Task: estimate the DFT (PBEsol) result for NbRh2Cu (P4/mmm).
Answer: lowest q = 0 optical phonon frequency ν_opt (minus sign if imaginary) 139.3 1/cm, ab-plane electron-phonon resistivity at 300 K 10.80 micro-ohm cm, ρ_ph(300 K) along c 13.04 micro-ohm cm, λ_e-ph 0.156 and mean free path l_e of conduction electrons at 300 K 22.37 nm

Q: What does r2SCAN+D3(BJ) give for ordered Hf₀.₅Ti₀.₅SeTe (P2/m, #10)?
A: The electronic density of states near the Fermi level (within about 0.2 eV) is 0.223 states/eV per atom, the G_Hill is 20.67 GPa, the modulus of elasticity (Hill average) is 50.46 GPa and the VRH Poisson's ratio is 0.221.

Q: What does optB88-vdW give for ZnSe (under 1 GPa pressure) (remark: without LO-TO splitting)?
A: The highest-frequency Γ mode without LO–TO splitting is 201 1/cm.
Experimentally, ZnSe (zinc blende, F-43m) at ambient pressure has a highest zone-centre phonon of 205 cm⁻¹ (powder, 300 K, Raman scattering).

Q: What does HSE06 hybrid DFT give for chalcopyrite GaCuTe₂ (I4̄2d, #122) (uniaxial strain ∥ [100]: +2%)?
A: The average volume per atom is 27.8 Å^3/atom.

Q: What does DFT (PBEsol) give for ordered Si₀.₅Ge₀.₅ (P6₃/mmc, #194)?
A: The electronic density of states near the Fermi level (within about 0.2 eV) is 0.341 states/eV per atom, the mean Fermi velocity ⟨v_F⟩ is 11.73 10⁵ m/s and the energy relative to zinc blende is 260.1 meV/atom.

Task: estimate the r2SCAN meta-GGA result for GeSnSSe (Cm) (remark: doubtful: it relaxed to a cell whose proportions differ from the given one's by over 8%).
Answer: average volume per atom 25.6 Å^3/atom

Task: estimate the PET-OMAD-S+D3(BJ) (machine-learned potential) result for PdKRbBr₄ (Pmmm, #47).
Answer: average volume per atom 31.8 Å^3/atom

Task: estimate the DFT-LDA result for AlRh₂Nb (Fm3̄m, #225).
Answer: average volume per atom 14.4 Å^3/atom

Q: What does PET-OMAD-S (machine-learned potential) give for rutile-type MgH₂ (under 1.5 GPa pressure)?
A: The C11 is 54.30 GPa, the C12 is 63.85 GPa, the C13 is 38.89 GPa, the C33 is 133.1 GPa and the C44 is 34.23 GPa.

Task: estimate the DFT-LDA result for GeSiCSn (R3m, #160).
Answer: enthalpy of formation 0.41 eV per atom

Task: estimate the WC result for MoBa₂O₄ (I4/mmm, #139).
Answer: electronic density of states near the Fermi level (within about 0.2 eV) 0.391 states/eV per atom

Q: What does MACE-MPA-0 (machine-learned potential) give for ZrTiNi2Ge4 (P4mm)?
A: The C44 is 84.06 GPa, the VRH Poisson's ratio is 0.261, the longitudinal wave speed c_L in a polycrystal is 5.345 km/s, the polycrystalline transverse sound velocity is 3.038 km/s and the Debye temperature Θ_D from the average sound velocity is 402.0 K.